First-principles data

crystal	space group	theory	remark	result	experimental value
cubic TaRhPb	F-43m	DFT (LDA)	-	elastic constant C44 61.99 GPa; Poisson's ratio (Hill average) 0.348; longitudinal speed of sound in a polycrystal 4.314 km/s; transverse speed of sound in a polycrystal 2.085 km/s; elastic Debye temperature 259.3 K	-
LaYPdZn	F-43m	DFT-PBEsol	-	elastic constant C44 21.00 GPa; Drude plasma energy (mean over directions) 4.028 eV; resistivity times mean free path, ρλ (mean over directions) 14.51 10⁻¹⁶ Ω m²; Poisson's ratio (Hill average) 0.373; longitudinal speed of sound in a polycrystal 3.715 km/s; transverse speed of sound in a polycrystal 1.671 km/s	-
trigonal In3Ga3As2Sb4	P3m1	DFT-PBEsol	-	elastic constant C44 22.93 GPa; Poisson's ratio (Hill average) 0.280; Vickers hardness (empirical estimate) 3.871 GPa; longitudinal speed of sound in a polycrystal 3.874 km/s; transverse speed of sound in a polycrystal 2.143 km/s; elastic Debye temperature 230.0 K	-
tetragonal LiBa2CuO4	P4/mmm	optB88-vdW	-	elastic constant C44 52.78 GPa; highest zone-centre vibration of the computed cell 501.3 cm⁻¹; Poisson's ratio (Hill average) 0.306; longitudinal speed of sound in a polycrystal 5.068 km/s; transverse speed of sound in a polycrystal 2.680 km/s; elastic Debye temperature 356.9 K	-
In3GaAl2As6	P3m1	DFT-PBEsol	-	elastic constant C44 25.22 GPa; Poisson's ratio (Hill average) 0.286; Vickers hardness (empirical estimate) 4.627 GPa; longitudinal speed of sound in a polycrystal 4.525 km/s; transverse speed of sound in a polycrystal 2.476 km/s; elastic Debye temperature 279.6 K	-
tetragonal MnNi2Al3	P4/mmm	DFT-HSE06	doubtful	elastic constant C44 110.8 GPa; Poisson's ratio (Hill average) 0.245; longitudinal speed of sound in a polycrystal 6.426 km/s; transverse speed of sound in a polycrystal 3.733 km/s; elastic Debye temperature 526.8 K	-
tetragonal TaSiP	P4/nmm	MACE-MPA-0 (machine-learned potential)	-	elastic constant C44 89.78 GPa; Poisson's ratio (Hill average) 0.248; longitudinal speed of sound in a polycrystal 5.598 km/s; transverse speed of sound in a polycrystal 3.241 km/s; elastic Debye temperature 435.0 K	-
hexagonal ZrMoN2	P-6	PET-OMAD-S (machine-learned potential)	-	elastic constant C44 149.3 GPa; Poisson's ratio (Hill average) 0.287; longitudinal speed of sound in a polycrystal 7.562 km/s; transverse speed of sound in a polycrystal 4.135 km/s; elastic Debye temperature 607.6 K	-
tetragonal KMgAgTe2	I-4m2	PET-OMat-S (machine-learned potential)	-	elastic constant C44 2.39 GPa; Poisson's ratio (Hill average) 0.355; longitudinal speed of sound in a polycrystal 2.513 km/s; transverse speed of sound in a polycrystal 1.192 km/s; elastic Debye temperature 126.1 K	-
HfTe4	P4/mcc	PET-OMAD-S (machine-learned potential)	-	elastic constant C44 14.17 GPa; Poisson's ratio (Hill average) 0.210; longitudinal speed of sound in a polycrystal 2.961 km/s; transverse speed of sound in a polycrystal 1.793 km/s; elastic Debye temperature 188.5 K	-
tetragonal B5N2P2As	I-4m2	DFT-PBEsol	-	elastic constant C44 201.0 GPa; Poisson's ratio (Hill average) 0.163; Vickers hardness (empirical estimate) 26.94 GPa; longitudinal speed of sound in a polycrystal 10.78 km/s; transverse speed of sound in a polycrystal 6.840 km/s; elastic Debye temperature 1056 K	-
rhombohedral Li4BaSb2	R-3m	PET-OMAD-S (machine-learned potential)	-	elastic constant C44 16.44 GPa; Poisson's ratio (Hill average) 0.206; longitudinal speed of sound in a polycrystal 3.854 km/s; transverse speed of sound in a polycrystal 2.345 km/s; elastic Debye temperature 267.8 K	-
ThCr2Si2-type BaRu2As2	-	PET-OMAD-S (machine-learned potential)	-	elastic constant C44 34.09 GPa; Poisson's ratio (Hill average) 0.284; longitudinal speed of sound in a polycrystal 4.064 km/s; transverse speed of sound in a polycrystal 2.232 km/s; elastic Debye temperature 269.3 K	Debye temperature = 271 K (ThCr2Si2-type tetragonal, ceramic, calorimetric, low-temperature heat capacity)
tetragonal CaCo2SiSb	I4mm	MACE-MPA-0 (machine-learned potential)	-	elastic constant C44 48.84 GPa; Poisson's ratio (Hill average) 0.260; longitudinal speed of sound in a polycrystal 4.870 km/s; transverse speed of sound in a polycrystal 2.773 km/s; elastic Debye temperature 356.9 K	-
tetragonal Mn2FeIn	P4/mmm	MACE-MPA-0 (machine-learned potential)	doubtful: it relaxed to a cell whose proportions differ from the given one's by over 8%	elastic constant C44 89.09 GPa; Poisson's ratio (Hill average) 0.269; longitudinal speed of sound in a polycrystal 4.853 km/s; transverse speed of sound in a polycrystal 2.730 km/s; elastic Debye temperature 368.7 K	-
trigonal ZrPd2P2	P-3m1	PET-OMat-S (machine-learned potential)	-	elastic constant C44 59.61 GPa; Poisson's ratio (Hill average) 0.335; longitudinal speed of sound in a polycrystal 5.417 km/s; transverse speed of sound in a polycrystal 2.698 km/s; elastic Debye temperature 352.1 K	-